Simulation summary

hexagonal ZnIn2S4 (P3m1); DFT-HSE06; calculated band gap: 1.1 eV; vs measured: ZnIn2S4 (P63mc): band gap 2.46 eV (powder, diffuse reflectance)
orthorhombic Sr2Zn3 (Cmcm); DFT-PBEsol; calculated band gap: 0.0 eV
orthorhombic PbBi2O3(TeO3) (Cmc21); DD-RSH-CAM with spin-orbit coupling; calculated band gap: 3.5 eV
triclinic BaSb2Se2S2 (P-1); DFT-HSE06; calculated band gap: 0.8 eV
cubic Na3TeF (Pm-3m); HSE06+D3; calculated band gap: 3.6 eV
monoclinic Na3YF6 (P21); DFT-HSE06; calculated band gap: 8.4 eV
orthorhombic Sr3UN4 (Fmm2); DFT-HSE06; calculated band gap: 2.5 eV
RaBaS2 (R-3m); DFT-r2SCAN; calculated band gap: 2.7 eV
orthorhombic GaSCl (Pnma); r2SCAN+rVV10; calculated band gap: 3.4 eV
triclinic NbPO5 (P1), ISPIN = 1; DFT-r2SCAN; calculated band gap: 2.4 eV
rhombohedral K2Pb2Te3 (R3); DFT-r2SCAN; calculated band gap: 1.7 eV
trigonal CaInSeBr3 (P3m1); DFT-HSE06; calculated band gap: 2.5 eV
KBO2 (R-3c); DFT-HSE06; calculated band gap: 6.0 eV
fluorite PaO2; DFT-r2SCAN; calculated band gap: 0.0 eV
trigonal SrMgAsH (P3m1); DD-r2SCANH with spin-orbit coupling; calculated band gap: 2.8 eV
triclinic RbVTeO6 (P1); DFT-r2SCAN; calculated band gap: 0.0 eV